| crystal | symmetry | system | method | remark | result | expt. |
|---|---|---|---|---|---|---|
| Au6CaSi2 | P4/mmm, #123 | - | v2-sregTM | - | density of electronic states g(E) within roughly 0.4 eV on either side of the Fermi level 0.300 states/eV per atom | - |
| PdF5 | C2/c | - | rev-vdW-DF2 | - | density of electronic states g(E) within roughly 0.4 eV on either side of the Fermi level 0.913 states/eV per atom | - |
| ZnSr2O3 | C2/c, #15 | (001) facet, 5.9 Å film | HSE12s | - | computed direct band gap 3.411 eV | - |
| Al2SrPo4 | I422, #97 | - | HSE06 | - | unit cell dimension a 8.570 Å; c-axis length 6.867 Å; density ρ 6.437 g/cm³; average nearest-neighbor distance 2.853 Å; mean Sr–neighbor distance (8 nearest neighbors) 3.599 Å | - |
| Zn4Cd3S4Se3 | R3m, #160 | neutral Cd vacancy (site 3 of 3), 42-atom cell | HSE06 | doubtful: the run may have ended in a false, metastable or unconverged electronic or spin state | computed widest gap in the density of states around E_F 1.853 eV; computed electronic gap between occupied and empty levels 0.000 eV; total magnetic moment per cell 0.000 Bohr magnetons; largest single-site spin moment (m_max) 0.097 Bohr magnetons | - |
| OsCs2O2Cl4 | I4/mmm, #139 | substitutional S on the Cl site, 25% S | HSE06 | - | computed widest gap in the density of states around E_F 1.965 eV; computed electronic gap between occupied and empty levels 1.965 eV; total magnetic moment per cell 1 Bohr magnetons; largest single-site spin moment (m_max) 0.446 Bohr magnetons | - |
| TiGeO4 | C2/m, #12 | (100) facet, 4.7 Å film | r2SCAN | - | ionization energy 6.49 eV | - |
| Cu2GeS3 | Imm2 | Bi substituting for Ge, 1 in 5 | HISS | - | density of electronic states g(E) within roughly 0.4 eV on either side of the Fermi level 0.227 states/eV per atom | - |
| SnPb2S2Te | P-3m1, #164 | (10-10) facet, 14.8 Å film | SCAN+rVV10 | - | ionization energy 5.18 eV | - |
| Sn3CuAg11Sb | Pmm2, #25 | neutral Ag self-interstitial, 32-atom cell, from the pure elements | LDA | doubtful: it includes the strain energy of another functional's geometry | E_f 0.79 eV | - |
| Te3SeO8 | C2, #5 | - | PBEsol | - | volume per atom 14.2 A^3/atom | Te3SeO8 (P-1): volume = 14.64 Å³/atom (diffraction) |
| ordered Ta3.5Nb0.5N3 | C2/m, #12 | - | PBEsol+DMFT | - | computed bandgap 0.00 eV | - |
| AlB2-type manganese diboride | P6/mmm, #191 | substitutional Cd on the Mn site, 1 in 8 | LDA | doubtful: it includes the strain energy of another functional's geometry | ΔE_sub 6.13 eV | - |
| silicon(IV) sulfide | P21/c, #14 | - | DD-PBE0 | - | computed widest gap in the density of states around E_F 4.651 eV; computed electronic gap between occupied and empty levels 4.651 eV | - |
| ZrAuZn2 | - | (110) film, about 9 Å thick, with Cd for the outermost Zn | HSE06 | - | vacuum work function 3.97 eV | - |
| Ga6Co5Fe | Immm, #71 | - | PBEsol | - | volume per atom 11.4 A^3/atom | - |